When Ruddlesden–Popper O₇Sr₃Ti₂ is calculated with PBE0, the average volume per atom is 12.8 Å^3/atom. Experimentally, it has a volume of 12.92 Å³/atom (diffraction). When ThNiSi₂ (thorium nickel silicide) in Cmcm is calculated with the Boltzmann equation for a metal (on r2SCAN's electron-phonon coupling, with PBEsol's spin-orbit correction), the electron λ_mfp(300 K) is 8.7 nm, the resistivity due to electron-phonon scattering at room temperature is 25.52 μΩ cm, the 300 K resistivity of 8-nm-wide square nanowires from r2SCAN, corrected for spin-orbit interaction where applicable is 32.3 μΩ cm, the electron transport relaxation time τtr at room temperature (Drude model, r2SCAN, incl. any SOC correction) is 14.8 fs, the maximum-to-minimum directional resistivity ratio from r2SCAN with any spin-orbit coupling correction is 1.89 and the lowest principal value of ρe-ph at room temperature from r2SCAN with any correction for spin-orbit interaction is 18.63 μΩ cm. When double perovskite BiLaO₆Sr₂ is calculated with r2SCAN meta-GGA, the a-axis lattice thermal conductivity at room temperature (r2SCAN, phonon BTE) is 1.92 W m⁻¹ K⁻¹, the r2SCAN lattice thermal conductivity κL in the b direction at room temperature from the phonon Boltzmann equation is 1.92 W m⁻¹ K⁻¹, the κph ∥ c (300 K, BTE, r2SCAN) is 1.89 W m⁻¹ K⁻¹, the MFP below which phonons contribute 50% of κ_lat at room temperature (r²SCAN, BTE) is 21.2 nm, the mean κ_lat at room temperature with no phonon–isotope scattering (r2SCAN phonon BTE) is 1.97 W m⁻¹ K⁻¹ and the r2SCAN BTE 4ph share of heat-carrying phonon scattering at room temperature is 17.6 %. We ran HSEsol on Br₂ClPZn₃ in Pm and found that its calculated VBM–CBM gap is 2.69 eV. When Ge₃Te₄ in R3̄m is calculated with r2SCAN meta-GGA, the ΔHf is -0.01 eV atom⁻¹. We ran r2SCAN+rVV10 on wurtzite ZnS in P63mc and found that its r2SCAN-BTE phonon thermal conductivity at room temperature, maximised over all directions is 38.30 W m⁻¹ K⁻¹. When ZrSi₂ (zirconium silicide) in Cmcm is calculated with isotropic Eliashberg theory in r2SCAN, the r2SCAN-based isotropic Migdal–Eliashberg critical temperature corrected for spin-orbit interaction where applicable is 0.0 K. When alpha-Ag₃O₄V is calculated with DD-r2SCANH with spin-orbit coupling, the calculated VBM–CBM gap is 2.33 eV. When As₄MgSi₂Zn in I4̄ is calculated with phonons at Γ and the response to a field (r2SCAN), the εs (AMSET input) is 11.9 and the effective energy of the polar optical phonons is 38 meV. We ran r2SCAN meta-GGA on fergusonite LuO₄Ta in C2/c and found that its r2SCAN-BTE phonon thermal conductivity at room temperature, maximised over all directions is 6.81 W m⁻¹ K⁻¹. We ran r2SCAN+rVV10 on SrLa₄Te₅ (strontium lanthanum telluride) in I4/mmm and found that its shear modulus of elasticity is 25 GPa and its modulus of elasticity in tension is 65 GPa. We ran r2SCAN+rVV10 on NbSb3O7 in P-1 and found that its ΔHf is -1.85 eV atom⁻¹. We ran r2SCAN+rVV10, for the best-conducting or the mean polarisation on RaY₂O₂ (radium yttrium oxide) in I4/mmm (remark: above a zero of ε1 at 0.37 eV that is too damped to count) and found that its lowest plasmon energy (best-conducting or mean polarization) is 11.38 eV. We ran DFT (PBEsol) on a (104) slab of Ni-Rh-Ga compound Ni₃RhGa₄ in P4/mmm (ISPIN = 1) and found that its surface formation energy is 1.29 J/m2. When V2O5 in C2/m is calculated with at 0 K, the Pockels tensor, the max. clamped EO coefficient rij is 0.00 pm/V, the largest clamped electro-optic figure of merit n³r/ε with ε along the field is 0.00 pm/V and the n³r^S in the optimum orientation is 0.0 pm/V. We ran r2SCAN meta-GGA on the (100) surface of Sc4Co4Ge7 in I4/mmm and found that its surface formation energy is 1.49 J/m2. When AgIn3As2Te2 in P-4m2 is calculated with HSEsol, the average volume per atom is 30.1 Å^3/atom. When CaBi₂Te₄ (calcium bismuth telluride) in R3̄m is calculated with r2SCAN meta-GGA, the high-frequency dielectric constant ε∞ (r2SCAN) is 13.91. We ran r2SCAN+rVV10 on Bi₃ScSe₆ (bismuth scandium selenide) in P2₁/m and found that its K0 is 40 GPa. When Sb₄Se₃Te₃ in Cm is calculated with HSE06+D3, the calculated VBM–CBM gap is 0.18 eV. Experiment gives Sb2Se1.5Te1.5 (alloy) an optical gap of 0.09 eV (optical properties). When La₃AlTe₆ (lanthanum aluminum telluride) in Cmc2₁ is calculated with r2SCAN meta-GGA, the lattice thermal conductivity along the most conductive direction at room temperature (r2SCAN) is 1.50 W m⁻¹ K⁻¹. We ran HSE06 hybrid DFT on Mg₆TiO₈ (magnesium titanium oxide) in Fm3̄m and found that its average volume per atom is 10.0 Å^3/atom. We ran r2SCAN+rVV10 on Fe2GeSi in P4/mmm and found that its average volume per atom is 10.8 Å^3/atom. We ran r2SCAN meta-GGA on wurtz-kesterite Ag₂S₄SiZn and found that its r2SCAN-BTE phonon thermal conductivity at room temperature, maximised over all directions is 0.65 W m⁻¹ K⁻¹.